First-principles data

HSE06 run on AlInGaBAs4 [Pm], pressure: 1.5 GPa finished: average volume per atom = 21.2 Å³ per atom
HSE06 run on PtMn3B2 [Fmm2] finished: average volume per atom = 11.6 Å³ per atom
PET-MAD-S 1.6+D3(BJ) (machine-learned potential) run on HfPb2GeO8 [Immm] finished: average volume per atom = 12.4 Å³ per atom
WC run on Pb2TeCl2 [P-3m1] finished: average volume per atom = 30.3 Å³ per atom
HSE12s run on SrMgCdN2 [I4mm] finished: average volume per atom = 17.3 Å³ per atom
PET-OMat-S (machine-learned potential) run on ordered Zr2.5Ti0.5Sn [I4/mmm] finished: average volume per atom = 21.7 Å³ per atom
r2SCAN run on WMoSi2C4 [P3m1], +2% uniaxial strain along [0001] finished: average volume per atom = 11.6 Å³ per atom
LAK run on Li2AlO2F [P-3m1] finished: average volume per atom = 8.0 Å³ per atom
HSE06 run on RhAg2 [I4/mmm] finished: average volume per atom = 16.4 Å³ per atom
AM05 run on antiperovskite tetracobalt nitride, -3% equibiaxial strain in (111) finished: average volume per atom = 9.6 Å³ per atom
BEEF-vdW run on In3GaAs3Sb [Pm] finished: average volume per atom = 30.4 Å³ per atom
HSE06 run on ordered Sn2Ge1.5Si0.5Pb [R3m] finished: average volume per atom = 30.9 Å³ per atom
HSE12s+SOC run on Zr3PdAl3Si2 [P-62m] finished: average volume per atom = 16.8 Å³ per atom
PET-OMAD-S (machine-learned potential) run on scandium oxide [R-3] finished: average volume per atom = 12.2 Å³ per atom [measured: Sc2O3 (Ia-3): volume 11.92 Å³/atom (diffraction)]
PBEsol run on HfSe [P-6m2] finished: average volume per atom = 18.7 Å³ per atom
SevenNet-0+D3(BJ) (machine-learned potential) run on ordered Al2Ge0.5Sn0.5O5 [Amm2] finished: average volume per atom = 10.6 Å³ per atom
HSE06 run on MgScNO [P4/mmm] finished: average volume per atom = 10.5 Å³ per atom
HSE06 run on Ca4Ta2O9 [P6_3/m] finished: average volume per atom = 13.9 Å³ per atom
MACE-MPA-0 (machine-learned potential) run on YNi3Au2 [P6/mmm] finished: average volume per atom = 16.5 Å³ per atom
r²SCAN+SOC run on PtCoO2 [R-3m], +1.5% biaxial strain in the (10-10) plane finished: average volume per atom = 10.4 Å³ per atom
HSE06 run on BaZnNiGa [R3m] finished: average volume per atom = 23.4 Å³ per atom
WC run on Ti6HfAl [P-6m2], +1% equibiaxial strain in (0001) finished: average volume per atom = 17.4 Å³ per atom
MS2 run on Cr3Ge [Pm-3n], -1% biaxial strain in the (001) plane finished: average volume per atom = 11.4 Å³ per atom
HSE06 run on Nb2TaVC2 [Cm] finished: average volume per atom = 13.1 Å³ per atom
HSE06 run on Pt5In [P-62m], -0.8% equibiaxial strain in (0001) finished: average volume per atom = 15.8 Å³ per atom
BLYP run on PdAuNiSn2 [P3m1] finished: average volume per atom = 20.6 Å³ per atom
r2SCAN run on Mo2P3 [P-6m2], +1.5% equibiaxial strain in (0001) finished: average volume per atom = 15.9 Å³ per atom
r2SCAN run on Cs2Se [Fm-3m] finished: average volume per atom = 50.3 Å³ per atom
HSE06 run on Ta4Zr2C3 [P31m] finished: average volume per atom = 14.7 Å³ per atom
PBEsol run on Pb2AlTaO6 [Pmm2] finished: average volume per atom = 12.2 Å³ per atom
PBEsol run on Ni3In2Sn [P6/mmm] finished: average volume per atom = 16.7 Å³ per atom
PBEsol run on MgZn5S3Se3 [P3m1] finished: average volume per atom = 21.3 Å³ per atom